Computed values

Task: estimate the DFT-LDA result for AuIn [Cmmm] (at 6 GPa) (remark: doubtful).
Answer: ⟨vF⟩ 13.40 10⁵ m/s

Q: What does optB88-vdW+U give for EuPb3 [P4/mmm] (remark: doubtful)?
A: The electronic density of states near the Fermi level (within about 0.4 eV) is 0.422 states/eV per atom.

Q: What does MACE-MPA-0 (machine-learned potential) give for NbSn2O6 [P-3m1] (remark: doubtful: it relaxed to a cell whose proportions differ from the given one's by over 8%)?
A: The E_form is -1.90 eV/atom.

Q: What does DFT (PBE) give for Mn [Fm-3m]?
A: The electronic density of states near the Fermi level (within about 0.2 eV) is 1.426 states/eV per atom and the ⟨vF⟩ is 4.154 10⁵ m/s.

When HfZrSi2O8 (alloy, I41/amd) is measured, the highest zone-centre phonon is 1014 cm⁻¹ (Raman spectroscopy).
Q: What does DFT (PBE) give for HfZrSi2O8 [I-4m2] (remark: without LO-TO splitting)?
A: The highest Γ-point phonon frequency is 980 cm-1.

Q: What does DFT-LDA give for a 2D sheet of MoO10SiV2 (+0.75% uniaxial strain in its plane, at right angles to a shortest lattice vector)?
A: The ionization potential (IP) is 8.52 eV.

Task: estimate the DFT (PBEsol) result for Hf2O8TiW [Pmmm].
Answer: electronic density of states near the Fermi level (within about 0.4 eV) 0.363 states/eV per atom, spin polarization around the Fermi energy 21.57 % and highest spin magnetic moment among all atomic sites 0.564 μ_B

Q: What does revPBE give for Mo7N8W [Cm] (at 9 GPa)?
A: The cell volume per atom is 10.0 Å^3/atom.

Task: estimate the MACE-MPA-0+D3(BJ) (machine-learned potential) result for AlGa4Sb5 [I-4m2].
Answer: K0 56 GPa

When CdS (wurtzite, P63mc) is measured, the band gap is 2.42 eV (at Γ).
Task: estimate the PBE0 result for rock-salt CdS [Fm-3m].
Answer: theoretical smallest direct gap 3.157 eV

As measured, unstrained BN (F-43m) has a volume of 5.91 Å³/atom (diffraction).
Task: estimate the revPBE result for wurtzite BN (+1.6% biaxial strain in the (10-10) plane).
Answer: cell volume per atom 6.2 Å^3/atom

Q: What does PET-OMat-S (machine-learned potential) give for CaIn2Si2 [P4mm]?
A: The polycrystalline shear modulus in the Voigt-Reuss-Hill approximation is 18.83 GPa, the VRH-averaged elastic modulus E is 49.15 GPa, the elastic stiffness c11 is 69.92 GPa, the elastic stiffness c12 is 30.60 GPa, the elastic stiffness c13 is 27.19 GPa and the elastic stiffness c33 is 68.09 GPa.

Q: What does r2SCAN meta-GGA give for C15 ScAl2 [Fd-3m] (+1.5% uniaxial strain along [111])?
A: The electronic density of states near the Fermi level (within about 0.2 eV) is 0.554 states/eV per atom.

Task: estimate the DFT (PBEsol) result for TlAlF4 [P4/mmm].
Answer: E_form -2.99 eV/atom

Q: What does PBE+D3(BJ) give for HfMoS4 [P-6m2]?
A: The cell volume per atom is 19.2 Å^3/atom.

Task: estimate the vdW-DF2 result for Cl2INaO2 [Cmcm].
Answer: theoretical band gap 1.47 eV